DFT results

Experimentally, GeTe (R3m) has an electronic permittivity of 36 (295 K). r2SCAN meta-GGA gives beta-GeTe an electronic permittivity by r2SCAN of 88.01.

r2SCAN meta-GGA gives a (10-10)-oriented intermetallic YGa3 surface (P6_3/mmc) a surface energy of 0.99 J/m².

G₀W₀@HSE06 predicts that the rhodium germanide Rh3Ge5 (P2_1/c) (start: HSE06) has a least direct gap by G0W0 from HSE06 of 0.53 eV and an excess of the least direct gap over the band gap by G0W0 from HSE06 of 0.13 eV.

r2SCAN meta-GGA gives the neodymium copper silicide NdCu2Si2 (I4/mmm) a ratio of the second-greatest to the greatest of the three principal plasma energies of 0.97, a share of sunlight that a flat surface absorbs of 46 %, a transmittance of daylight through a film 10 nm thick of 27 %, a plasmonic quality −ε1/ε2 at 633 nm of 0.00, a reflectance at 633 nm of 53 % and a contrast of the reflectance between polarisations at 633 nm of 0 points.

HSE06 hybrid DFT gives HgAu2SnTeS3 (Cm) a computed least direct gap of 0.71 eV.

r2SCAN meta-GGA predicts that Zr4BN2 (C2/m) has a density of 6.47 g/cm³, an energy above competing phases of 63 meV/atom, a cohesive energy of 6.84 eV/atom and a states at Fermi level of 0.34 per eV per atom.

In the lab, SrZnO2 (Pnma) shows a band gap of 3.95 eV (nanostructure, optical absorption edge). HSE06 hybrid DFT gives SrZnO2 (Pnma) a computed least direct gap of 3.85 eV and a computed band gap with spin-orbit coupling of 3.84 eV.

r2SCAN meta-GGA predicts that a (11-1)-oriented Na2AlSn(PO4)3 surface (Cc) (remark: may be polar) has a surface energy of 0.84 J/m².

r2SCAN meta-GGA predicts that intermetallic LiPd6In8 (Pm-3m) has a net moment of 0.00 μB per atom.

r2SCAN+rVV10 predicts that intermetallic YRh (Cmcm) has a bulk modulus of 104 GPa.

phonons alone in r2SCAN, at 300 K gives the yttrium rhodium germanide Y2Rh2Ge (C2/c) a mean free path of electrons at 300 K in r2SCAN, with any correction for spin-orbit coupling of 2.2 nm and a phonon-limited resistivity at 300 K in r2SCAN, with any correction for spin-orbit coupling of 95.01 μΩ cm.

r2SCAN with the gap of HSE06, with independent particles predicts that Sr3WO6 (Fm-3m) has a highest principal refractive index at 450 nm of 2.08.